## Ca3 Ga2 O6 in I4/mmm
HSE06 results
calculated smallest direct gap: 4.117 eV
median energy of the optical transitions: 10.35 eV

## Sc5In2N7 in C2/m, C2/m order with 38% unlike pairs
PBEsol results
calculated smallest direct gap: 1.142 eV

## trilithium tantalate in I-43m
GW (G0W0 from r2SCAN) results
calculated smallest direct gap: 6.978 eV
observed: Li3TaO4 (alloy, Fm-3m): smallest direct gap 4.95 eV (diffuse reflectance)

## Mg2SiO4 in I4/mmm
B3LYP results
calculated smallest direct gap: 6.559 eV
observed: Mg2SiO4 (forsterite, olivine, Pnma): band gap 8.8 eV (approximate)

## AsS in C2/c, at 3 GPa
DSH results
calculated smallest direct gap: 2.218 eV

## Hg1 Pb4 Te5 in C2/m
HSE06 results
calculated smallest direct gap: 1.038 eV

## Hg1 Pb1 S1 Se1 in P2/m
PBEsol results
remark: doubtful: the cell's symmetry or starting geometry may have kept it from a lower structure
calculated smallest direct gap: 1.378 eV

## Mg3 N4 W1 in C2/m, -0.5% biaxial strain in the (001) plane
PBEsol results
calculated smallest direct gap: 2.422 eV